{"formula": "Rb2I3BrF2", "sg": "I4mm, tetragonal", "xc": "HISS", "calculated band gap [eV]": 2.7}
{"formula": "Ba5Bi4", "sg": "Cmce, orthorhombic", "xc": "HSE06 hybrid DFT", "calculated band gap [eV]": 0.5}
{"formula": "Sr2CuO3 (distrontium copper trioxide)", "sg": "Immm, orthorhombic", "case": "(100) biaxial strain, ε∥ = +3%, ε⊥ = 0", "experiment": "unstrained Sr2CuO3 (single-chain cuprate, Immm): band gap 1.5 eV", "xc": "GGA-PBEsol", "calculated band gap [eV]": 0.0}
{"formula": "Ru9Pt", "sg": "P-6m2", "case": "+3.6% shear strain between [1-100] and [11-20]", "xc": "r2SCAN meta-GGA", "calculated band gap [eV]": 0.0}